Crystal & Space group & Case & observed & Method & Remark & Cell volume per atom [Å³/atom] \\
\hline
orthorhombic TaBiPb2O6 & Pmm2 & - & - & rev-vdW-DF2 & - & 17.0 \\
rhombohedral ordered W0.5Mo0.5S2 & R3m & -1.5% strain applied along the [1-100] axis & - & MACE-MPA-0+D3(BJ) (machine-learned potential) & - & 17.4 \\
trigonal Ga2In3BN6 & P3m1 & - & - & PET-OMAD-S (machine-learned potential) & - & 12.5 \\
trigonal CdGe2Cl6 & P-3m1 & - & - & optB88-vdW & - & 25.7 \\
trigonal zinc(II) sulfide & P3m1 & -3.6% strain applied along the [0001] axis & unstrained ZnS (P63mc): volume 19.81 Å³/atom (diffraction) & Stillinger-Weber (force field) & - & 19.7 \\
MgZnSe2 & P3m1 & P3m1 order with 38% unlike pairs & - & MACE-MPA-0+D3(BJ) (machine-learned potential) & - & 24.5 \\
fluorite-type CuAl2 & - & - & CuAl2 (I4/mcm): volume 14.96 Å³/atom (diffraction) & PET-OMat-S (machine-learned potential) & - & 16.0 \\
Ru2PtAg & P3m1 & +3% biaxial strain in the (0001) plane & - & PBEsol & - & 15.1 \\
hexagonal MoTa2N3 & P-6 & - & - & PBE & - & 11.4 \\
trigonal AlAuY2Te5 & P3m1 & - & - & rev-vdW-DF2 & - & 29.7 \\
rhombohedral ordered Sc0.5Al0.5N & R-3m & (10-10) biaxial strain, ε = +1% & - & rev-vdW-DF2 & - & 10.0 \\
wurtzite magnesium telluride & - & (0001) biaxial strain, ε = +0.5% & unstrained MgTe (P63mc): volume 33.00 Å³/atom (diffraction) & revPBE & - & 35.8 \\
tetragonal NiPt2Fe & P4/mmm & +1% strain applied along the [001] axis & - & EAM (force field) & - & 12.7 \\
rhombohedral ordered Sn0.125Si0.375Ge0.5 & R3m & (0001) biaxial strain, ε = -2.25% & - & GFN1-xTB (tight binding) & - & 23.5 \\
tetragonal praseodymium cuprate & I4/mmm & - & volume 13.69 Å³/atom (diffraction) & PBEsol & - & 12.8 \\
demicheleite-(Cl) (bismuth sulfide chloride) & Pnma & (001) biaxial strain, ε = +0.5% & unstrained BiSCl (Pnma): volume 25.79 Å³/atom (diffraction) & SevenNet-0+D3(BJ) (machine-learned potential) & - & 25.3 \\
willemite-II Si3N4 & I-43d & at 2 GPa & Si3N4 (P63/m) at ambient pressure: volume 10.39 Å³/atom (150 K, diffraction) & SevenNet-l3i5 (machine-learned potential) & - & 9.7 \\
rhombohedral ZrHf2CP & R3m & - & - & PBEsol & - & 16.8 \\
hexagonal WTaN2 & P-6m2 & (10-10) biaxial strain, ε = -1.5% & - & PET-MAD-S 1.6 (machine-learned potential) & - & 10.3 \\
monoclinic Al2GaPAs2 & Cm & - & - & PET-OMat-S (machine-learned potential) & - & 22.6 \\
orthorhombic AlInScN3 & Imm2 & -0.5% strain applied along the [001] axis & - & PBE & - & 11.1 \\
rhombohedral ordered In0.5Al1.5O3 & R3 & - & - & MACE-MPA-0 (machine-learned potential) & - & 9.7 \\
tetragonal cobalt dichloride & I-42d & - & CoCl2 (R-3m): volume 21.09 Å³/atom (diffraction) & MACE-MPA-0 (machine-learned potential) & not the ground state & 28.7 \\
SrZrNi4P4 & C2/m & - & - & SevenNet-l3i5 (machine-learned potential) & - & 14.3 \\